Simulation summary

According to r2SCAN, PdAuTl2 (P-3m1) has a volume of 23.1 Å³/atom.
According to r2SCAN+U+rVV10, In2V2O7 (Fd-3m) has a volume of 10.8 Å³/atom.
At the r2SCAN level, Ta5Mn3 (P-4m2) shows a volume of 16.4 Å³/atom.
At the r2SCAN+rVV10 level, NaNdBr4 (P-1) shows a volume of 30.3 Å³/atom.
According to r2SCAN+U, Cu2MoO4 (I41/amd) has a volume of 14.7 Å³/atom.
At the r2SCAN+rVV10 level, BaIn2P2 (P2_1/m) shows a volume of 27.2 Å³/atom. Experimentally, it has a volume of 26.92 Å³/atom (90 K, diffraction).
At the r2SCAN level, SmPdSn (Pnma) shows a volume of 22.9 Å³/atom. Measurements on it find a volume of 22.48 Å³/atom (diffraction).
According to r2SCAN, K2AgAu (Amm2) has a volume of 33.6 Å³/atom.
At the r2SCAN level, Mg4HgS5 (R3m) shows a volume of 23.3 Å³/atom.
At the r2SCAN level, Ag2HgGeTe4 (I-4) shows a volume of 32.3 Å³/atom.
At the r2SCAN level, ScAl2 (I41/amd) shows a volume of 18.0 Å³/atom.
According to r2SCAN, W3Al8 (C2/m) has a volume of 14.9 Å³/atom.
At the r2SCAN level, Ga3O3N (R-3m) shows a volume of 10.2 Å³/atom.
According to r2SCAN, ScGaO3 (Pna2_1) has a volume of 11.3 Å³/atom.
According to r2SCAN, α-ZnCl2 has a volume of 25.8 Å³/atom. In experiments on ZnCl2 (P21/c), the volume is 25.10 Å³/atom (diffraction).
According to PBEsol, Sc2Si (Pnma) has a volume of 18.9 Å³/atom.
At the r2SCAN level, Ba3Sr4O7 (Immm) shows a volume of 19.0 Å³/atom.
According to r2SCAN, Pr3Pt8Ga3 (C2/m) has a volume of 19.2 Å³/atom.
According to r2SCAN+U, ilmenite-type ZnMnO3 has a volume of 9.8 Å³/atom.
According to r2SCAN, LaMg3Ga2 (C2/m) has a volume of 22.9 Å³/atom.
According to LDA, PrNdSb4 (C2/m) has a volume of 27.9 Å³/atom.
According to r2SCAN, KAuSe (Cmcm) has a volume of 30.0 Å³/atom. Measurements on it find a volume of 29.27 Å³/atom (diffraction).
At the r2SCAN+rVV10 level, Li2Ca3Zn2P4 (P-3m1) shows a volume of 18.9 Å³/atom.
According to r2SCAN+rVV10, Sn4SbSe7 (P-3m1) has a volume of 26.4 Å³/atom.